First-principles data

Q: What does DFT-r2SCAN give for MoSBr [F-43m]?
A: The crystal density is 5.48 g cm⁻³, the formation energy ΔE_cp relative to the most competing phases is -24 meV/atom and the crystal binding energy relative to isolated atoms is 4.23 eV/atom.

Q: What does r²SCAN+U give for triclinic Cu16 O24 Sr7 V1 [P1]?
A: The crystal density is 5.52 g cm⁻³ and the formation energy ΔE_cp relative to the most competing phases is 116 meV/atom.

As measured, VO2 (Pnma) has a volume of 11.21 Å³/atom (diffraction).
Q: What does DFT-r2SCAN give for paramontroseite VO2?
A: The V/N is 10.6 Å3/atom.

Q: What does DFT-r2SCAN give for tetragonal Fe3 Ni13 [P4/mmm]?
A: The mean E_vac for a set of vacancies is 1.37 eV.

Task: estimate the DFT-r2SCAN result for neutral V(Zn) in tetragonal Ca1 Ir4 Zn8 [I4/mmm] (μ_Zn at the Zn-rich limit).
Answer: defect formation energy 1.16 eV

Task: estimate the DFT-r2SCAN result for Fe3CoGa [R-3m].
Answer: shear modulus 75 GPa and Young's modulus 195 GPa

Task: estimate the DFT-r2SCAN result for Ga(i) in tetragonal N3 Y1 Zr2 [I4/mmm] (remark: with one N atom pushed out of its site).
Answer: volume occupied by a single inserted Ga atom 26.0 Å^3

Q: What does r²SCAN+rVV10 give for orthorhombic B2 C6 Ca1 [Amm2]?
A: The shear modulus is 84 GPa and the Young's modulus is 212 GPa.

Q: What does DFT-r2SCAN give for the (001) surface of monoclinic Ge1 Sc2 Te4 [C2/m]?
A: The surface energy σ is 0.25 J/m².

Q: What does DFT-HSE06 give for zircon-type LuAsO4?
A: The formation energy is -2.46 eV/atom.

Q: What does DFT-r2SCAN give for orthorhombic O3 V1 Y1 [Pnma]?
A: The shear modulus is 92 GPa and the Young's modulus is 239 GPa.

In experiments on CaMoO4 (I41/a), the band gap is 3.79 eV (tetragonal scheelite, powder, UV-vis diffuse reflectance).
Q: What does G₀W₀@r²SCAN give for scheelite-type CaMoO4 [I41/a] (start: r²SCAN)?
A: The minimum direct G0W0 band gap (r2SCAN starting point) is 5.72 eV and the difference between the direct and fundamental band gaps (G0W0 from r2SCAN) is 0.00 eV.

Q: What does r²SCAN, from the Fermi surface give for orthorhombic Ge1 Ni1 Sc1 [Pnma]?
A: The ⟨ħω_p⟩ is 3.54 eV.

Task: estimate the DFT-r2SCAN result for hexagonal Hf4 N2 Zn1 [P63/mmc].
Answer: bulk modulus B 169 GPa

Q: What does r²SCAN+rVV10 give for the (213) surface of tetragonal Ba1 Te2 [I4/mcm]?
A: The surface energy σ is 0.56 J/m².

Q: What does DFT-HSE06 give for Ca6ZrO8 [Fm-3m]?
A: The theoretical E_g (direct) is 5.76 eV.

Task: estimate the DFT-r2SCAN result for monoclinic As3 Ga2 In1 [Cc].
Answer: V/N 24.5 Å3/atom

Task: estimate the DFT-r2SCAN result for KCd2Zn2P3 [R-3m].
Answer: crystal density 4.52 g cm⁻³, formation energy ΔE_cp relative to the most competing phases -6 meV/atom and crystal binding energy relative to isolated atoms 2.38 eV/atom

Task: estimate the DFT-r2SCAN result for the (103) surface of NiAl2 [I4/mmm] (no spin).
Answer: surface energy σ 1.75 J/m²

Q: What does r²SCAN+U+rVV10 give for the (010) surface of monoclinic As1 Cu2 O7 V1 [Cm]?
A: The ionization potential (IP) is 7.89 eV.

Q: What does DFT-HSE06 give for Ba16PrAg8Sc7O32 [I4/mmm] (remark: 4f levels left out)?
A: The theoretical bandgap is 3.13 eV.

Task: estimate the DFT-r2SCAN result for the (10-2) surface of monoclinic Cu1 Ta2 Te4 [Pm].
Answer: surface energy σ 0.33 J/m²

Task: estimate the DFT-HSE06 result for antifluorite Li2O.
Answer: theoretical E_g (direct) 7.16 eV

Q: What does DFT-r2SCAN give for the (110) surface of tetragonal B2 Ir5 Mg2 Si1 [P4/mbm]?
A: The surface energy σ is 2.00 J/m².